Within r2SCAN, Ta3CdP2S2 (P-62m) is found to have a V/N of 18.2 Å3/atom.
Experiment gives TiSi2 (Fddd) a volume of 14.14 Å³/atom (diffraction). C49 TiSi₂ (Cmcm) was studied in r2SCAN, where its V/N equals 14.2 Å3/atom.
Within r2SCAN, GaRu₂Tm₂DyGe₂ (Cmcm) is found to have a V/N of 19.7 Å3/atom.
Within r2SCAN, Hf₅Ge₃B (P6₃/mcm) is found to have a V/N of 17.2 Å3/atom.
GaNi₃TbB (P6/mmm) was studied in revTPSS, where its V/N equals 12.7 Å3/atom.
Within r2SCAN, Sc₃CoO₆ (R3̄) is found to have a V/N of 11.0 Å3/atom.
Within r2SCAN, Ga₂Rh₃Mg (P3̄m1) is found to have a V/N of 13.7 Å3/atom.
Within PBEsol, GaCuNi₂ (I4/mmm) is found to have a V/N of 11.2 Å3/atom.
Within r2SCANh, Ti7Si16TeO48 (P2) is found to have a V/N of 11.7 Å3/atom.
Within r2SCAN, Nb₇Mn₃O₁₄ (Cmcm) is found to have a V/N of 11.9 Å3/atom.
Within r2SCAN, RuSr₄O₆ (R3̄c) is found to have a V/N of 14.8 Å3/atom.
Within r2SCAN+rVV10, Th₂CsSb₃ (P2₁/m) is found to have a V/N of 37.6 Å3/atom.
PtCu₆O₈ (P2/m) was studied in r2SCAN, where its V/N equals 12.2 Å3/atom.
SmBr₂F (R3m) was studied in rev-vdW-DF2, where its V/N equals 25.0 Å3/atom.
Within r2SCAN, Rh₂CoTi (P4/mmm) is found to have a V/N of 13.5 Å3/atom.
Within r2SCAN, YB₃F₁₂ (Fm3̄c) is found to have a V/N of 14.2 Å3/atom.
Within r2SCAN, ordered Hf₀.₅Zr₀.₅O₂ (P2₁/c) is found to have a V/N of 13.2 Å3/atom.
Within r2SCAN+rVV10, In₃LuSe₆ (R3) (ISPIN = 1) is found to have a V/N of 25.9 Å3/atom.
Within r2SCAN+rVV10, SnBaN₂ (R3̄m) is found to have a V/N of 15.8 Å3/atom.
Within r2SCAN, Sr2SbO2(PO4) (P21) is found to have a V/N of 16.1 Å3/atom.
ZrScN₂ (P4/nmm) was studied in r2SCAN, where its V/N equals 11.7 Å3/atom.
CuHg2PCl2 (I-42d) was studied in HSE06, where its V/N equals 26.8 Å3/atom.
GdCe₂Rb₅S₈ (Cm) was studied in r2SCAN+rVV10, where its V/N equals 29.4 Å3/atom.
Within r2SCANh, UTe₁₅O₄₈ (R3̄) is found to have a V/N of 11.6 Å3/atom.
Within r2SCAN, BaTi4O9 (Pmmn) is found to have a V/N of 12.4 Å3/atom.
Within LDA, WTa₃Si₄As₄ (P4mm) is found to have a V/N of 15.3 Å3/atom.
Within r2SCAN, Ti₁₁Ba₄O₂₆ (P1) is found to have a V/N of 13.0 Å3/atom.
Within r2SCAN, BiYSr₄Se₄ (I4/m) is found to have a V/N of 31.1 Å3/atom.
Within r2SCAN, PdLa₂Ge (P2₁/m) is found to have a V/N of 27.0 Å3/atom.
Within r2SCAN+rVV10, PbCd4Al12S21 (Fmm2) is found to have a V/N of 22.5 Å3/atom.
Within r2SCAN, BAsO₃ (P2₁3) is found to have a V/N of 22.4 Å3/atom.
Within HSE06, AlGaMo (Cmcm) is found to have a V/N of 15.0 Å3/atom.